{"formula": "PdTe", "sg": "F-43m", "experiment": "PdTe (P63/mmc): volume 21.17 Å³/atom (diffraction)", "xc": "HSEsol", "average volume per atom [Å³ per atom]": 25.7}
{"formula": "CsRb2CdF5", "sg": "Immm", "xc": "HSE", "calculated direct gap Eg,dir [eV]": 6.423}